First-principles data

DFT (PBE) run on lanthanum telluride (LaTe3), 2D sheet finished: unit-cell parameter a = 4.430 angstrom, geometric thickness (center to center of the outermost atoms) = 9.572 angstrom
DFT (PBEsol) run on A-Ce2O3(0001) slab, 11.9 Å thick film finished: work function = 2.6 eV [measured: Ce2O3 (phase not stated): work function 3.21 eV (1700 K, effective work function, thermionic emission)]
DFT (PBEsol) run on intermetallic Mg3Bi (No. 221) finished: volume = 24 Å³/atom
PET-OMAD-S (machine-learned potential) run on MgAg (R-3m), neutral Ag-on-Mg antisite, 32-atom cell, Mg-rich finished: ΔEf = 0.1 eV
CHGNet 0.3.0 (machine-learned potential) run on AlGaN2 (P4/mmm) finished: enthalpy of mixing ΔH_mix from the Fm-3m end members AlN and GaN = 26.24 meV per atom
r2SCAN meta-GGA run on indium gallium selenide (InGaSe2), neutral vacancy on the gallium sublattice in a sheet, 48-atom supercell finished: calculated largest spacing between adjacent energy levels near the Fermi level = 1.325 eV, calculated highest occupied to lowest unoccupied eigenvalue gap = 0.000 eV
AM05 run on indium gallium sulfide (InGaS3) (No. 155), germanium replacing gallium, doped with 25% germanium (remark: doubtful: the moment doesn't fit the electron count, so bands are partly filled on this k-mesh) finished: cell spin magnetic moment = 0.848 Bohr magnetons, largest single-site spin moment (m_max) = 0.162 Bohr magnetons
DFT-LDA run on tantalum niobium carbide (Ta2NbC3) (No. 164), tin replacing niobium, substitution level 1/4 (remark: doubtful: it includes the strain energy of another functional's geometry) finished: substitution energy = 5.7 eV
RPBE run on In4NP2As(11-20) slab (No. 160), 6.1 Å thick film finished: E_vac − E_VBM = 4.8 eV
DFT (PBEsol) run on zinc blende TiC(1 1 0) slab, 6.7 Å thick film finished: mean nearest-neighbour (NN) spacing = 1.965 angstrom, height difference between the highest and lowest nuclei in the film = 4.822 angstrom, shortest interatomic distance d_min = 1.956 angstrom
DFT (PBEsol) run on intermetallic Co3Ni2(0 0 1) slab (No. 12), 7.7 Å thick film finished: mean nearest-neighbour (NN) spacing = 2.380 angstrom, height difference between the highest and lowest nuclei in the film = 6.783 angstrom, shortest interatomic distance d_min = 2.348 angstrom
PBE0@PBE run on SiO2(1 0 0) slab (No. 141), 7.1 Å thick film finished: calculated lowest direct band-gap energy E_dir = 7.187 eV [measured: bulk SiO2 (P42/mnm): optical gap 8.75 eV (single crystal, 290 K, optical absorption threshold)]
DFT (PBE) run on ReK2I3Cl3 (No. 42) finished: volume = 36 Å³/atom
DFT (PBEsol) run on lead fluoride (PbF2) (No. 19), (0 0 1)-oriented surface, 4.0 Å thick film finished: E_vac − E_VBM = 6.6 eV
PBE+D3 run on Hg2GeO4 (No. 70) (remark: doubtful) finished: directionally averaged hole effective mass (harmonic mean) = 1.930 m_0
DFT (PBEsol) run on calcium manganese silicide (CaMnSi) (No. 129), (1 0 0)-oriented surface, 9.7 Å thick film finished: work function = 3.4 eV
DFT (PBEsol) run on Ge3Si (P-4m2), P substituting for Si, 1 in 8 finished: calculated largest spacing between adjacent energy levels near the Fermi level = 0.253 eV, calculated highest occupied to lowest unoccupied eigenvalue gap = 0.000 eV
DFT (PBEsol) run on Ga5As2Sb3 (No. 160) finished: D(E) averaged from about 0.4 eV below to about 0.4 eV above EF = 0.055 states/eV per atom
DFT-LDA run on VPBr (P3m1), sheet, 3 layers finished: D(E) averaged from about 0.2 eV below to about 0.2 eV above EF = 0.810 states/eV per atom, spin polarization near the Fermi level = 82.28 %, largest single-site spin moment (m_max) = 0.901 Bohr magnetons
AM05 run on Al2GaPAs2 (No. 156), neutral vacancy on the gallium sublattice, 24-atom supercell (remark: doubtful: the moment doesn't fit the electron count, so bands are partly filled on this k-mesh) finished: calculated largest spacing between adjacent energy levels near the Fermi level = 0.998 eV, calculated highest occupied to lowest unoccupied eigenvalue gap = 0.000 eV
DFT (PBE) run on InCuPI(11-20) slab (No. 160), 6.2 Å thick film finished: E_vac − E_VBM = 5.0 eV
DFT-LDA run on intermetallic PdAu(1 0 0) slab (No. 129), 8.6 Å thick film (remark: doubtful: it includes the strain energy of another functional's geometry) finished: surface energy per unit area = 1.9 J m⁻²
DFT (PBE) run on ilmenite-type SnMgO3(11-20) slab (No. 148), 5.3 Å thick film finished: mean nearest-neighbour (NN) spacing = 2.015 angstrom, height difference between the highest and lowest nuclei in the film = 4.451 angstrom, shortest interatomic distance d_min = 1.984 angstrom
DFT-LDA run on CaCuO2 (P4/mmm), neutral Cu vacancy, 32-atom cell, from the pure elements (remark: doubtful) finished: ΔEf = 1.7 eV